Calculated properties

LDA+SOC predicts that a two-dimensional crystal of niobium disulfide (space group R3̄m) (layer number N = 1) has a DOS within ~0.2 eV of E_F of 0.602 states/eV per atom. r2SCAN predicts that a neutral S vacancy in NbS (space group P-3m1) (36-atom cell) has a DOS within ~0.4 eV of E_F of 0.601 states/eV per atom. PBEsol0 gives the (010) surface of PbSn3O8 (space group Cmmm) (10.4 Å film) an IP of 8.7 eV. HSEsol gives a (112̄0)-oriented surface of Zn₂MgS₃ (space group R3m) (5.8 Å thin film) a CBM depth below vacuum of 2.9 eV. PBEsol gives substitutional Mn on the Cd site in ordered Cd₀.₅Hg₀.₅S (space group Cm) (biaxial ε_∥ = +0.8% on (101̄0), 25% Mn) a cell spin magnetic moment of 4.992 μB and a largest local magnetic moment (spin contribution) of 4.178 μB. r2SCAN predicts that substitutional Cd on the Zn site (site 5 of 5) in ordered Mg₀.₃₇₅Zn₀.₆₂₅S (space group Pm) (on 1 of 10 sublattice sites) has an a-axis length of 6.763 Å, a unit-cell edge length b of 3.897 Å, a unit-cell parameter c of 12.75 Å, an average of the 4 shortest interatomic distances from the doping site of 2.515 Å and a ΔV_atom/V_atom of 1.677 %. HSE06 gives substitutional W on the Mo site in cubic GaMo₄S₈ (on 1 of 8 sublattice sites) a cell spin magnetic moment of 2 μB and a largest local magnetic moment (spin contribution) of 0.221 μB. Experiment gives GaNbO4 (C2) a volume of 12.59 Å³/atom (diffraction). CHGNet 0.3.0 (machine-learned potential) predicts that gallium niobate (space group C2/m) has a volume of 13 Å3/atom. In experiments on GeS (Pnma), the electron affinity is 4.11 eV (photoemission ionisation energy minus band gap). HSE06@PBE gives a two-dimensional crystal of alpha-germanium monosulfide (2-layer-thick film) a CBM depth below vacuum of 3.2 eV. HSE06 gives the neutral Li vacancy in Li₄PH (space group C2/c) (cell size N_atoms = 24) (remark: doubtful) a cell spin magnetic moment of 0.000 μB and a largest local magnetic moment (spin contribution) of 0.000 μB. HSE03 predicts that a (100)-oriented surface of ordered Si₀.₅Ge₀.₅ (space group Pmma) (9.9 Å thick hydrogen-passivated film) has a CBM depth below vacuum of 3.3 eV. PBE predicts that a (100)-oriented surface of SnNiCu₂ (space group Ama2) (4.3 Å thin film) has an E_vac − E_F of 4.5 eV.